Computed values

PET-OMat-S (machine-learned potential) run on rhombohedral ScGaIn₃N₅ (space group R3m, rhombohedral) finished: formation energy = -0.37 eV/atom
PBE+U run on CuCoNiO4 (space group Pnma) finished: formation energy = -0.98 eV/atom
PET-OMAD-S+D3(BJ) (machine-learned potential) run on trigonal AlGa₅Sb₆ (space group P3m1, trigonal), biaxially strained by +1.5% in the (112̄0) plane, cell otherwise fixed finished: energy relative to the unstrained cell = 4.849 meV/atom, mean in-plane stress, positive in tension = 1.808 GPa
DFT-PBE run on hexagonal LiIO₃ (space group P6₃, hexagonal), (0001) plane strained biaxially by -2% finished: lowest optical phonon at the zone centre (negative if imaginary) = 96.92 cm⁻¹, mean electronic relative permittivity = 3.809, long-wavelength refractive index (mean over directions) = 1.952, birefringence (extraordinary less ordinary index) = -0.127; vs expt.: unstrained LiIO3 (P63): electronic permittivity = 3.06 (along c, measured optical dielectric tensor); unstrained LiIO3 (hexagonal, P63): refractive index = 1.883 (at 633 nm); unstrained LiIO3 (α, P63): size of the birefringence = 0.1406 (single crystal, at 1060 nm)
DFT-PBE run on cubic TiSc₃N₄ (space group Pm3̄m, cubic), (110) plane strained biaxially by -0.75% finished: density = 4.572 g/cm³, mean distance to the nearest neighbour = 2.205 Å, shortest distance from Sc to its first shell of neighbours = 2.205 Å, longest distance from Sc to its first shell of neighbours = 2.217 Å, strain normal to the (110) plane = 0.368 %
DFT-PBE run on rhombohedral Nb₂Li₁₆N₈O (space group R3̄, rhombohedral), (0001) plane strained biaxially by +0.8% finished: mean electron effective mass = 1.02 m_e
DFT (r2SCAN) run on 51R-SiC (space group R3m, rhombohedral), [0001] axis strained uniaxially by +0.75% finished: mean electron effective mass = 0.47 m_e; vs expt.: unstrained SiC (6H, P63mc): electron mass = 0.69 m_e
DFT-PBE run on monoclinic SnCSi₂O₈ (space group C2, monoclinic), biaxially strained by -2.25% in the (001) plane, cell otherwise fixed finished: computed band gap = 2.92 eV
GFN1-xTB (tight binding) run on beta-Si₃N₄ (space group P6₃/m, hexagonal), (112̄0) plane strained biaxially by +0.75% finished: mean electron effective mass = 1.30 m_e; vs expt.: Si3N4 (amorphous): electron mass = 0.5 m_e (film, approximate value)
DFT-PBEsol run on trigonal Ge₃S₂Se (space group P3̄m1, trigonal) finished: bulk modulus = 70 GPa
DFT (LDA) run on TaW2N3 (space group P-6m2), +2% biaxial strain in the (0001) plane, other dimensions held finished: density of states within about 0.2 eV of the Fermi level = 0.423 states/eV per atom, energy relative to the unstrained cell = 21.14 meV/atom, mean in-plane stress, positive in tension = 16.35 GPa
DFT (LDA) run on tetragonal Pd₂BaPAs (space group P4/mmm, tetragonal), (001) plane strained biaxially by +1% finished: computed band gap = 0.00 eV
DFT-PBEsol run on SnTiSe₄, isolated sheet, in-plane εxx = εyy = +4% (remark: doubtful) finished: density of states within about 0.2 eV of the Fermi level = 0.328 states/eV per atom
SevenNet-l3i5+D3(BJ) (machine-learned potential) run on rock-salt SrO (space group Fm-3m) finished: shear modulus (Hill average) = 57.49 GPa, Young's modulus (Hill average) = 141.1 GPa, elastic constant C11 = 178.8 GPa, elastic constant C12 = 40.04 GPa, elastic constant C44 = 50.69 GPa, Poisson's ratio (Hill average) = 0.227; vs expt.: shear modulus = 59 GPa (cubic, 293 K, polycrystal average from single-crystal data), Young's modulus = 142.3 GPa (300 K, Hill average of single-crystal elastic constants), C11 = 160.1 GPa (cubic, single crystal, 300 K), C12 = 43.5 GPa (rock salt, single crystal), C44 = 56 GPa (single crystal, single-crystal ultrasonics), Poisson's ratio = 0.235 (isotropic average of measured elastic constants)
DFT-PBEsol run on tetragonal NiCoHfSi₂ (space group I4̄m2, tetragonal), biaxially strained by +2.4% in the (001) plane, cell otherwise fixed finished: computed band gap = 0.00 eV
DFT (r2SCAN) run on orthorhombic Zn₂MgTe₃ (space group Imm2, orthorhombic), biaxially strained by +3% in the (001) plane, cell otherwise fixed finished: mean electron effective mass = 0.14 m_e
PET-OMat-S (machine-learned potential) run on rhombohedral CuAl (space group R3̄m, rhombohedral), [0001] axis strained uniaxially by +2.4% finished: volume = 13.9 Å³/atom; vs expt.: unstrained CuAl (C2/m): volume = 14.03 Å³/atom (diffraction)
PET-OMat-S (machine-learned potential) run on cubic TiCaO₃ (space group Pm3̄m, cubic) finished: shear modulus (Hill average) = 101.2 GPa, Young's modulus (Hill average) = 254.1 GPa, elastic constant C11 = 326.3 GPa, elastic constant C12 = 97.23 GPa, elastic constant C44 = 93.11 GPa, Poisson's ratio (Hill average) = 0.256; vs expt.: TiCaO3 (Pnma): shear modulus = 106 GPa (ultrasonic interferometry); TiCaO3 (perovskite, Pnma): Poisson's ratio = 0.25
DFT-PBE run on monoclinic Ga₂InAlO₆ (space group Cm, monoclinic) (remark: doubtful) finished: hole mass (harmonic mean over directions) = 1.786 m_e
PET-OMAD-S (machine-learned potential) run on cubic GaZn₃N (space group Pm3̄m, cubic) finished: shear modulus (Hill average) = 11.49 GPa, Young's modulus (Hill average) = 33.17 GPa, elastic constant C11 = 109.3 GPa, elastic constant C12 = 92.11 GPa, elastic constant C44 = 13.97 GPa, Poisson's ratio (Hill average) = 0.444
DFT (r2SCAN) run on rhombohedral NbKO₃, [112̄0] axis strained uniaxially by +0.5% finished: computed smallest direct gap = 3.704 eV
PET-OMat-S (machine-learned potential) run on monoclinic Nb₂HfCN₂ (space group C2/c, monoclinic) finished: volume = 11.5 Å³/atom
DFT (LDA) run on monoclinic AlSc₂BN₄ (space group Pm, monoclinic) (remark: doubtful: the gap is so narrow that the bands may be inverted) finished: hole mass (harmonic mean over directions) = 2.061 m_e
DFT (r2SCAN) run on cubic RuSrO₃ (remark: doubtful) finished: largest spin moment on one atom = 1.605 μB; vs expt.: RuSrO3 (Pnma): ordered moment = 1.4 μB (for Ru, at a low temperature, by neutron diffraction, on a powder)